HSE06 predicts that triclinic manganese hafnium fluoride MnHfF6 (space group P-1) (remark: doubtful) has a formation energy of -3.60 eV per atom.
LDA predicts that orthorhombic iridium ruthenium oxide IrRuO4 (space group Cmmm) (SL with (m, n) = (1, 1)) has a formation energy of -1.40 eV per atom.
HSE06 gives tetragonal Rb5BrI4 (space group I4/mmm) a calculated smallest direct gap of 4.800 eV.
MACE-MPA-0 (machine-learned potential) gives hexagonal intermetallic LaAuSn (space group P63/mmc) a volume of 26.9 Å³ per atom.
PET-MAD-S 1.6 (machine-learned potential) gives rhombohedral yttrium scandium nitride YScN2 (space group R3m) (remark: without LO-TO splitting) a highest zone-center phonon of 607 cm⁻¹.
SCAN+rVV10 predicts that monoclinic magnesium tantalum niobium nitride Mg4TaNbN6 (space group Cm) (2.5 GPa) has a calculated smallest direct gap of 2.166 eV.
optPBE-vdW predicts that BaSrIr2Ge6 (space group Amm2) has a density of states within about 0.2 eV of the Fermi level of 0.405 states/eV per atom.
optB88-vdW gives CsSiS3 (space group P-1) (+0.75% uniaxial strain along [100]) a volume of 28.2 Å³ per atom.
TPSSh predicts that monoclinic GaAlIn2P2Sb2 (space group Cm) (biaxially strained by -2.4% in the (010) plane) has a calculated band gap of 1.22 eV.
SG4 gives monoclinic lead tin sulfide PbSn5S6 (space group C2/m) a volume of 23.7 Å³ per atom.
HSE06 gives orthorhombic barium cadmium oxide Ba2CdO3 (space group Immm) a calculated smallest direct gap of 3.248 eV.
r2SCAN+D4 predicts that oxide argyrodite Li6PO5Br (same cell size and shape as Li6PO5Cl) has a calculated band gap of 6.38 eV.
r2SCAN gives Ga7AlN5As3 (space group P3m1) (-3% biaxial strain in the (0001) plane) a density of states within about 0.4 eV of the Fermi level of 0.077 states/eV per atom, an energy relative to the unstrained cell of 23.59 meV/atom and a mean in-plane stress, positive in tension of -8.742 GPa.
r2SCAN gives cubic intermetallic MgYAuGa (space group F-43m) (uniaxially strained by +1% along [110]) an energy relative to the unstrained cell of 0.593 meV/atom and a uniaxial stress, positive in tension of 0.895 GPa.
HSE06 gives LaMgGa2Al (space group I-4m2) (remark: without LO-TO splitting) a highest zone-center phonon of 277 cm⁻¹.
SevenNet-l3i5+D3(BJ) (machine-learned potential) predicts that cubic intermetallic LiNbOsSn (space group F-43m) has a longitudinal speed of sound in a polycrystal of 5.713 km/s, a transverse speed of sound in a polycrystal of 2.110 km/s and an elastic Debye temperature of 283.9 K.
HSEsol gives Ta2N (space group P63/mmc) a density of states within about 0.2 eV of the Fermi level of 0.405 states/eV per atom.
optB88-vdW+U predicts that hexagonal chromium diarsenide (space group P63/mmc) has a lowest optical phonon at the zone centre (negative if imaginary) of 58.66 cm⁻¹.
HSE06+D3(BJ) gives Ga2SeS (space group R3m) (-1% uniaxial strain along [1-100]) (remark: without LO-TO splitting) a highest zone-center phonon of 361 cm⁻¹. When unstrained GaSe0.5S0.5 (alloy, layered hexagonal, P63/mmc) is measured, the highest zone-centre phonon is 340 cm⁻¹ (Raman spectroscopy).
PET-OMat-S+D3(BJ) (machine-learned potential) gives CaTe (space group P63/mmc) (+0.5% uniaxial strain along [1-100]) a mean lattice thermal conductivity at 300 K of 5.777 W/(m K), a lattice thermal conductivity across the c axis at 300 K of 5.322 W/(m K), a lattice thermal conductivity along the c axis at 300 K of 6.688 W/(m K) and a mean lattice thermal conductivity at 300 K with a single isotope of each element of 5.971 W/(m K).
PBEsol gives hexagonal intermetallic CaZnSn (space group P63mc) (1 GPa) a volume of 22.4 Å³ per atom. Experimentally, CaZnSn (P63mc) at ambient pressure has a volume of 23.86 Å³/atom (diffraction).
HSE06 gives tetragonal intermetallic Cd3Zr (space group P4/mmm) a calculated band gap of 0.00 eV.
OFR2 predicts that orthorhombic scandium cobalt carbide ScCoC2 (space group Amm2) (same cell size and shape as YCoC2) has a density of states within about 0.2 eV of the Fermi level of 0.449 states/eV per atom and a mean Fermi velocity of 2.523 10⁵ m/s.
HSEsol predicts that tetragonal zinc tin phosphide (space group P-4m2) (+2% biaxial strain in (001), no Poisson relaxation) has a calculated smallest direct gap of 1.108 eV. As measured, unstrained ZnSnP2 (chalcopyrite, I-42d) has a band gap of 1.66 eV (at Γ).